Calculated properties

Compound  Space group  Functional  Remark  Volume per atom [A^3/atom]  lab value
PdCo  P63/mmc  DFT-PBEsol  -  12.8  -
In2YN3  P-3m1  PET-OMAD-S+D3(BJ) (machine-learned potential)  -  12.8  -
MoTi  Cmmm  SevenNet-0 (machine-learned potential)  -  16.1  -
NaAgClBr  R3m  PET-OMAD-S (machine-learned potential)  -  22.7  -
Al2Li3  R-3m  DFT-PBEsol  -  16.1  -
In2GaB2AlAs6  Cm  DFT-PBEsol  -  20.9  -
SnGe3Te4  Cm  DFT-PBEsol  -  27.2  -
MgCdIn4S8  F-43m  PET-OMAD-S (machine-learned potential)  -  22.5  -
Sb2STe2  C2/m  PBE+D3(BJ)  -  28.3  -
SnZrBa2O6  Fm-3m  optB88-vdW  doubtful  14.8  -
B2 AlPd  Pm-3m  DFT-PBE  -  14.6  -
MgCaF4  P4/mmm  AM05  -  11.8  -
GeSi7  Pm  DFT-PBEsol  -  20.3  -
In3AlSb4  Pmm2  DFT-PBE  -  34.8  -
GaBAl6P8  P1  PET-OMat-S (machine-learned potential)  -  19.6  -
Sn2GeSi2CN8  Pm  DFT (LDA)  -  11.4  -
CdHgTe2  P-4m2  PBE+D3  -  34.7  -
Zn3CdS3O  Amm2  DFT-PBEsol  -  19.2  -
LiNaGe4N6  Cm  DFT (r2SCAN)  -  11.9  -
Pt3PdGe2Si2  Pm  PET-MAD-S 1.6 (machine-learned potential)  -  15.7  -
Ba3PbTi4O12  I4mm  MACE-MPA-0 (machine-learned potential)  -  13.5  -
Ba2ZrTiO6  P4/mmm  DFT-PBE  -  14.1  -
CuAu-ordered InGaSb2  P-4m2  DFT (LDA)  -  30.7  -
AuLuGe  P63mc  PET-OMat-S (machine-learned potential)  -  20.3  volume 19.68 Å³/atom (diffraction)
InAl5P4As2  Cm  DFT-PBE  -  22.6  -
K8Ag2Au2Bi3Sb  Cm  DFT-PBE  -  36.3  -
Si2CSn  Cm  DFT (r2SCAN)  -  17.3  -
GST124  R-3m  PET-MAD-S 1.6 (machine-learned potential)  -  29.9  -
WCr  Pm-3m  DFT-PBE  doubtful  13.9  -
Fe2TaSc  Fm-3m  PET-OMat-S (machine-learned potential)  -  14.4  -
tetradymite-type Sb2SeTe2  -  MACE-MPA-0+D3(BJ) (machine-learned potential)  -  29.8  volume 30.32 Å³/atom (302 K, diffraction)
Ag2As2S3TeSe2  Cm  DFT (LDA)  -  22.1  -